First-principles data

[r²SCAN+D3(BJ)] AlSc4YN6 (Pm, no. 6), neutral vacant Sc site (Va_Sc) (site 2 of 4), 24-atom cell (remark: doubtful: the moment doesn't fit the electron count, so bands are partly filled on this k-mesh): calculated maximum bandgap in the neighbourhood of the Fermi energy = 0.871 eV, calculated energy gap between occupied and unoccupied states = 0.000 eV
[r2SCAN] WTi2B2, (100)-oriented film, about 9 Å thick (on the ordered crystal's own axes): density of states N(E) averaged over approximately EF ± 0.2 eV = 0.543 states/eV per atom
[PBEsol+SOC] Co8N (111) (Fm-3m, no. 225), 4.1 Å film: calculated band gap = 0.00 eV
[PBEsol] Tl2ReCl6 (Fm-3m), (111) surface, 16.9 Å film (remark: not the ground state): largest local magnetic moment (spin contribution) = 1.873 μB
[HSE06] Al6P5Sb (C2, no. 5): lattice constant a = 12.48 angstrom, lattice parameter b = 5.582 angstrom, cell length c = 7.907 angstrom, ρ = 2.786 g/cm3, mean NN distance = 2.392 angstrom, interaxial angle β in the conventional cell = 108.4 deg
[HSE06] PdSn (P63/mmc), (10-10) surface, 14.1 Å film: calculated band gap = 0.00 eV; vs expt.: bulk PdSn (B31, Pnma): band gap 0 eV (a metal, no gap)
[sX-LDA] AlZnPS, (11-20)-oriented film, about 13 Å thick (on the ordered crystal's own axes), with As for the outermost P: VBM depth below vacuum = 6.33 eV
[BLYP] Ta2Ru3Co3 (P-4m2): density of states N(E) averaged over approximately EF ± 0.4 eV = 1.121 states/eV per atom
[r²SCAN+D3(BJ)-ATM] ScHf4N5 (C2/m), P substituting for N (site 1 of 3), 1 in 15: density of states N(E) averaged over approximately EF ± 0.4 eV = 0.270 states/eV per atom
[rev-vdW-DF2] Zn3AuAgRh (I4/mmm, no. 139) (remark: doubtful: it includes the strain energy of another functional's geometry): alloy formation enthalpy from the P4/mmm parent compounds RhAu2Zn3 and RhAg2Zn3 = -14.62 meV atom⁻¹
[HSE06] TaRu6Al5 (C2/m), Au substituting for Ru (next to 7 Al, 6 Ru and 1 Ta), 1 in 18: density of states N(E) averaged over approximately EF ± 0.4 eV = 0.346 states/eV per atom
[GLLB-SC] WSSe (Pnnm, no. 58): calculated band gap = 1.60 eV; vs expt.: WSSe (P3m1): optical gap 1.9 eV (film, 1 layer, 0 K, photoluminescence)
[vdW-DF-cx] LaPdCd (P-62m), (10-10) surface, 13.2 Å film (remark: doubtful: it includes the strain energy of another functional's geometry): surface energy σ = 1.45 J/m²
[r2SCAN] SiSn (Pmna), Al substituting for Sn, 1 in 16: density of states N(E) averaged over approximately EF ± 0.4 eV = 0.088 states/eV per atom
[HISS] CuPt4Co3 (110) (P4/mmm, no. 123), 9.5 Å film (remark: doubtful: it includes the strain energy of another functional's geometry): surface energy σ = 1.75 J/m²
[PBEsol] Mn2ZnGa9 (P1), far pair: density of states N(E) averaged over approximately EF ± 0.4 eV = 0.641 states/eV per atom, spin polarisation near the Fermi level = -17.40 %, net spin magnetic moment per cell = 6.107 μB, largest local magnetic moment (spin contribution) = 1.701 μB, defect–defect interaction energy (negative if attractive) = 0.026 eV
[r2SCAN] NiCo6Ti5 (001) (Immm, no. 71), 11.8 Å film: density of states N(E) averaged over approximately EF ± 0.2 eV = 0.833 states/eV per atom
[sX-LDA] Sn2PbSSe2 (110) (I4/mmm, no. 139), 14.8 Å film: calculated lowest direct bandgap = 0.237 eV
[N12] Sc4BBi2 (I4/mmm, no. 139), Sb at the Bi position (Sb_Bi), 1 in 10 (remark: doubtful: it includes the strain energy of another functional's geometry): ΔE_sub = -0.45 eV
[PBEsol] Co2BaN2, (101)-oriented film, about 8 Å thick (on the ordered crystal's own axes), with Zn for the outermost Co: density of states N(E) averaged over approximately EF ± 0.2 eV = 0.418 states/eV per atom, spin polarisation near the Fermi level = -5.56 %, largest local magnetic moment (spin contribution) = 0.129 μB
[MACE-MPA-0 (machine-learned potential)] FePt5Zn4 (P4/mmm): incompressibility = 182 GPa
[r2SCAN] MoNb6HfN8 (Pmm2, no. 25), vanadium at the Nb position (site 3 of 6), 1 in 12: lattice constant a = 2.962 angstrom, lattice parameter b = 5.558 angstrom, cell length c = 10.26 angstrom, mean dopant–neighbour distance over the 6 closest atoms = 2.158 angstrom, change in average atomic volume = -1.179 %
[PBEsol] Sr2Pt3AuGe4 (P-4m2): density of states N(E) averaged over approximately EF ± 0.4 eV = 0.445 states/eV per atom
[PBEsol] ordered In0.5Al0.5Sb (010) (Cm, no. 8), 5.6 Å film (remark: doubtful): density of states N(E) averaged over approximately EF ± 0.2 eV = 0.385 states/eV per atom
[PET-OMat-S (machine-learned potential)] Cu2MnRb2Te4 (C2/m, no. 12): GH = 9.45 GPa, E_VRH = 24.75 GPa, Poisson's ratio (Voigt–Reuss–Hill average) = 0.310, longitudinal acoustic velocity (polycrystalline average) = 2.569 km s⁻¹, isotropic aggregate VS = 1.348 km s⁻¹, ΘD (elastic) = 143.4 K
[vdW-DF-cx] Mo3V2Nb4 (11-20) (P-3m1, no. 164), 4.5 Å film: density of states N(E) averaged over approximately EF ± 0.2 eV = 1.559 states/eV per atom
[PBEsol+SOC] gadolinium orthogallate (C2/m, no. 12): net spin moment = 1.39 Bohr magnetons per atom
[PBEsol] Al5Ir6Zr (010) (Cmmm, no. 65), 18.8 Å film: surface energy σ = 2.42 J/m²
[PBEsol] Al5Ni2Ti (I4/mmm, no. 139), neutral C at an interstitial site (C_i), 32-atom cell: density of states N(E) averaged over approximately EF ± 0.4 eV = 0.322 states/eV per atom
[r2SCAN] Ga2In5As7 (P1, no. 1): lattice constant a = 4.226 angstrom, lattice parameter b = 7.323 angstrom, cell length c = 12.70 angstrom
[r²SCAN+rVV10] Co4Pt5Zn (P4/mmm), (110) surface, 7.6 Å film (remark: doubtful: it includes the strain energy of another functional's geometry): surface energy σ = 2.40 J/m²
[PET-MAD-S 1.6 (machine-learned potential)] Ru6Pt (C2/m), neutral H interstitial, 35-atom cell, Ru-rich: ΔEf = 0.39 eV